Volume: calculated and measured

PrFe(CN)6·4H2O (Cmcm): lab: 12.84 Å³/atom (173 K, diffraction) | calculated: r²SCAN+rVV10 12.49 Å³/atom
CsLiP2O6 (Fdd2): lab: 15.28 Å³/atom (diffraction); 15.19 Å³/atom (296 K, diffraction) | calculated: DFT-r2SCAN 15.27 Å³/atom
BaIn2P2 (P21/m): lab: 26.92 Å³/atom (90 K, diffraction) | calculated: DFT-HSE06 27.57 Å³/atom; r²SCAN+rVV10 27.21 Å³/atom; DFT-r2SCAN 27.75 Å³/atom
Hf2Pd (I4/mmm): lab: 19.48 Å³/atom (diffraction) | calculated: PET-OMat-S (machine-learned potential) 19.55 Å³/atom; DFT-PBEsol 18.81 Å³/atom; DFT (LDA) 18.26 Å³/atom
alpha-BeCl2 (Ibam): lab: 22.58 Å³/atom (diffraction) | calculated: DFT-HSE06 29.18 Å³/atom; DFT-r2SCAN 23.71 Å³/atom; DFT-PBE 29.77 Å³/atom
Heusler SmAu2In: lab: 21.19 Å³/atom (diffraction) | calculated: DFT-r2SCAN 21.68 Å³/atom; DFT-PBE 22.24 Å³/atom
C6H8N2O3 (C2/c): lab: 9.15 Å³/atom (120 K, diffraction) | calculated: rVV10 8.871 Å³/atom; r²SCAN+rVV10 8.636 Å³/atom; PET-OMAD-S+D3(BJ) (machine-learned potential) 8.549 Å³/atom
Au4Al (P213): lab: 16.59 Å³/atom (diffraction) | calculated: MACE-MPA-0 (machine-learned potential) 17.49 Å³/atom; DFT-r2SCAN 16.98 Å³/atom; DFT-PBEsol 16.59 Å³/atom
C4H10Cl2NOP (P21/c): lab: 11.45 Å³/atom (173 K, diffraction) | calculated: r²SCAN+rVV10 10.79 Å³/atom
SrHAsO4·H2O (Pbca): lab: 11.31 Å³/atom (diffraction) | calculated: DFT-r2SCAN 11.2 Å³/atom
Rb9O2 (P21/m): lab: 60.22 Å³/atom (diffraction) | calculated: r²SCAN+rVV10 59.53 Å³/atom
C12H6N18ORb2 (C2/c): lab: 13.28 Å³/atom (diffraction) | calculated: r²SCAN+rVV10 12.75 Å³/atom